Computed values

crystal	symmetry	system	functional	remark	result	experimental value
amorphous InGaZnO₄ with a low mass density of 5.24 g cm⁻³	-	O atom (bonded to 2 Ga and 1 Zn; 3.63 Å from the defect) at an O vacancy (charge +2; the missing O was bonded to 1 In and 2 Zn; nearest metals Zn at 2.2 Å, In at 2.4 Å, Zn at 3.0 Å, Ga at 3.1 Å and Ga at 3.2 Å)	LAK on r2SCAN geometries	such values missed their lab check; a learned potential made the glass	quadrupole coupling C_Q of ¹⁷O 5.05 MHz	-
the aqueous cleavage of the Si-N bond of Si(OH)3-NH2 (a cluster model of silicon nitride) by H2F3⁻	-	3 further explicit waters, etchant at 1 mol/L, associative path	ωB97M-V/SMD//B3LYP-D4	this method missed its lab check; ωB97M-V's Si-N barriers are far below those from measured etch rates	Gibbs energy barrier at 25 °C (largest rise from the reactants or any minimum reached first) 20.4 kJ/mol; log10 of the Eyring rate per bond in s⁻¹ (25 °C, 1 mol/L of etchant) 9.2	-
(101) surface of α-cristobalite SiO₂ with a single-silanol density of 4.9 nm⁻²	-	O atom (in a molecule with no bond to the surface; bonded to H and C; accepting 2 H bonds from O, donating an H bond to O) of intact adsorbed EtOH, adsorbed at an areal density of 0.61/nm²	HSE06 ΔSCF on r2SCAN+rVV10 geometries	not checked against measurements	core-level O 1s binding-energy shift (relative to O bonded to H and C in gaseous EtOH) 0.16 eV	-
splitting of the Si–Si bond of the SiGe model cluster Si(GeH₃)₂(OH)-SiH₃ on reaction with the F⁻ anion under aqueous conditions	-	explicit solvation by 3 further H2O, 1 mol dm⁻³ etchant, by an associative mechanism	LC-ωPBE-D3(BJ)/SMD//B3LYP-D4	this method missed its lab check; in ωB97M-V/SMD it lies below a neighboring minimum, so is no barrier from that side	Gibbs energy of the third transition state relative to the separated reactants (H transfer, 25 °C) 71.1 kJ/mol	-
amorphous In-Ga-Zn oxide (In:Ga:Zn = 1:1:4)	-	O atom (neighbours Zn at 2.01 Å (which has 4 O), In at 2.15 Å (5 O), In at 2.16 Å (6 O), Zn at 2.18 Å (5 O)), defect-free, quenched sample 2, 1 eV broadening, energy scale calibrated to ZnO's measured peak	LAK with a full core hole on r2SCAN geometries	such values missed their lab check; a learned potential made the glass	onset of the O K-edge absorption (where the cross-section reaches 0.25 Mb) 531.24 eV; centroid of the O K-edge absorption (over 528 to 548 eV) 538.31 eV; peak energy of the O K-edge absorption (1st of 4 peaks) 533.2 eV; peak energy of the O K-edge absorption (2nd of 4 peaks) 537.8 eV; peak energy of the O K-edge absorption (3rd of 4 peaks) 540.2 eV; peak energy of the O K-edge absorption (4th of 4 peaks) 544.6 eV	-
Cu₂O(100) with 5.6×10¹⁴ cm⁻² bridging OH (copper native oxide model)	-	reaction O-H* + CoCp2 → O-Co(C5H5)* + CpH (CoCp2 = bis(cyclopentadienyl)cobalt), surface cell area 1.43 nm²	rev-vdW-DF2//r2SCAN+rVV10	r2SCAN+rVV10 missed its lab check on barriers; a spin crossing wasn't calculated	activation barrier (from the adsorbed state) 1.29 eV; transition-state energy (relative to the separated reactants) 0.68 eV	-
Mo ad-cluster of 6 atoms on Ir(111)	-	most stable configuration found, no reaction with the surface	r2SCAN+rVV10	this method missed its lab check	binding energy per atom against isolated adatoms (positive if bound) 0.33 eV; energy to detach one atom as an isolated adatom 0.28 eV; energy per atom relative to the bulk metal 0.82 eV; binding energy per atom against free atoms (positive if bound) 5.16 eV; energy to split into adsorbed clusters of 3 and 3 atoms 0.09 eV	-
ZnO	P6₃mc	I_2 stacking fault on (0001), p-type, carrier concentration 10×10²⁰ cm⁻³	LDA on r2SCAN geometries	not checked against measurements	fault energy 50.7 mJ/m²	-
Si	Fd3̄m	Ti_Si at a Lomer edge dislocation, Burgers vector 1/2⟨110⟩, line along ⟨110⟩, glide plane (001), core structure: 5/7 ring, one defect per 15.4 Å of line	r2SCAN	the crystal between the cell's cores is strongly sheared	distance from Ti to its nearest atom (in the bulk, charge 0) 2.5 Å; Löwdin charge of Ti (in the bulk, charge 0) 0.92 e; relaxation volume (in the bulk, charge 0) 9.2 Å³	-
α-Ga₂O₃	R3̄c	Coᵢ defect, each chemical potential set to the energy per atom of the pure element	HSE06	a lower state may be missing; a hybrid suits this metal reservoir poorly; not checked against measurements	formation energy with Fermi level in mid gap 0.24 eV; most stable charge with Fermi level in mid gap 2 e; formation energy with Fermi level at valence band top (charge +4) -6.56 eV; formation energy with Fermi level at valence band top (charge +3) -6.47 eV; formation energy with Fermi level at valence band top (charge +2) -4.40 eV; formation energy with Fermi level at valence band top (charge +1) -0.70 eV	-
amorphous In-Ga-Zn oxide (In:Ga:Zn = 2:1:1)	-	O atom (of a hydroxyl; neighbours Ga at 2.03 Å (which has 5 O), In at 2.30 Å (4 O); H at 0.980 Å; 0.98 Å from the defect) at interstitial H (charge -1; as a hydroxyl; nearest metals Ga at 2.4 Å, Ga at 2.7 Å, In at 2.7 Å, Ga at 2.8 Å and Ga at 3.1 Å)	LAK ΔSCF on r2SCAN geometries	a learned potential made the glass; the structure isn't a minimum in HSE06; it may ionize in a larger cell; metals trap two of the electrons, and in HSE06 such forms are almost never as stable as charge +1; without the cell's charged background, about 0.2 eV higher per unit of positive charge	core-level O 1s binding-energy shift (relative to its element's mean in the defect-free film) 1.27 eV	-
amorphous In-Ga-Zn oxide (In:Ga:Zn = 3:1:2)	-	In atom (bonded to 5 O at 2.04 to 2.17 Å), defect-free, quenched sample 2	r2SCAN with semicore states	such values missed their lab check, which had only other elements; a learned potential made the glass	quadrupole coupling C_Q of ¹¹⁵In -197 MHz	-
hydrogen ingress at the Al/Ir-terminated (110) face of IrAl	-	adsorbed hydrogen at 9.8 atoms per nm² (5 per cell), only the most loosely bound atom below the surface, moving from its most favorable site at most 2.15 Å deep to the most favorable one between 2.15 and 4.3 Å deep	BEEF-vdW on rescaled rev-vdW-DF2 geometries	not checked against measurements	overall barrier (without zero-point energy) 0.72 eV	-
reaction Ti(CH3CH(CH3)O)4(g) + 2 SiH2I2(g) → TiSi2(s) + 4 CH3C(CH3)O(g) + 2 H2(g) + 4 HI(g)	-	-	ωB97M-V with measured sublimation enthalpies and rev-vdW-DF2's formation energy of the solid	this method missed its lab check	reaction enthalpy at 298 K 6.56 eV	-
gas-phase dissociative electron attachment e⁻ + GaHMe2 → GaHMe⁻ + CH3	-	-	CCSD(T)//ωB97X-D3(BJ)	not checked against measurements	thermochemical threshold energy at 0 K 2.19 eV	-
monoclinic HfO₂	-	Si_Hf–Cuᵢ center, charge +3, C1 symmetry, local vibrational mode: the only one, mainly a stretch of O-Si	RPBE at r2SCAN's lattice	its lab check passed, but had no case like this; may lie within the host's longitudinal optical band	harmonic wavenumber 831 cm-1	-
Ag	Fm-3m	(111) surface, unreconstructed	LDA on rescaled PBEsol geometries	not checked against measurements	work function 4.88 eV	work function 4.6 eV (fcc, (111) face, 300 K, UPS secondary electron cutoff)
amorphous In-Zn-O with In:Zn = 1:1	-	Zn atom (bonded to 4 O; to 5 O without the defect; 2.45 Å from the defect) at an O vacancy holding one H (charge -1; as H on metal; the missing O was bonded to 1 In and 3 Zn; nearest metals Zn at 1.8 Å, Zn at 2.1 Å, In at 2.2 Å, Zn at 2.4 Å and Zn at 3.3 Å)	LAK on r2SCAN geometries	such values missed their lab check; a learned potential made the glass; it may ionize in a larger cell; metals trap two of the electrons, and in HSE06 such forms are almost never as stable as charge +1	quadrupole coupling C_Q of ⁶⁷Zn 25.0 MHz	-
a single Ru adatom on Co(0001) with Ta in a quarter of its top layer	-	-	RPBE	the same calculation in r2SCAN+rVV10 missed its lab check on metal adatoms; the added element's arrangement is assumed	adsorption energy from the free atom (negative if bound) -4.904 eV	-
InGaZnO4 (R3m) with Ti on 11.1% of the In sites (1.4×10²¹ cm⁻³)	-	crystal with Ga and Zn in separate layers, periodic array of neutral dopants, at the undoped r2SCAN lattice, no spin-orbit coupling	TASK on r2SCAN geometries	not checked against measurements; dopant states pin the Fermi level, so the carrier count is an estimate	magnetic moment per dopant 0.91 μB; magnetic moment on Ti 0.81 μB; magnetic moment on Ti's neighbors -0.09 μB	-
pristine W(110)	-	reaction Ru(dmbd)(CO)3 → Ru(dmbd)(CO)2* + CO* (Ru(dmbd)(CO)3 = tricarbonyl(2,3-dimethylbutadiene)ruthenium), surface cell area 1.13 nm²	optB88-vdW//r2SCAN+rVV10	not checked against measurements	reaction energy (from the separated reactants to the adsorbed products) -4.57 eV	-
the gas-phase dissociation ZrF4(NCMe) → ZrF4 + MeCN	-	NCMe: acetonitrile	PBE0-D3(BJ)//ωB97X-D3(BJ)	not checked against measurements	bond dissociation energy at 0 K 0.73 eV	-
M-phase (P21/c) ZrO₂ (001) film with 6 layers of metal ions and vacuum on both sides	-	double-sided NH₃ adsorption, 1 per side per 27 Å² cell	r2SCAN on r2SCAN+rVV10 geometries	not checked against measurements	surface energy (mean of both faces, relative to the crystal and free NH3 at 0 K) 0.81 J/m2; energy relative to the bulk monoclinic (P21/c) phase and free NH3 at 0 K 225.3 meV per cation; energy change from the bare film (per NH3 taken up, negative if favorable) -1.295 eV	-
the gas-phase addition Ta((CH3)3CN)(N(CH3)2)3 + N2H4 → Ta((CH3)3CNH)(N(CH3)2)3(NH2NH)	-	-	ωB97X-D3(BJ)	-	Hirshfeld charge on the Ta in the product 0.69 e	-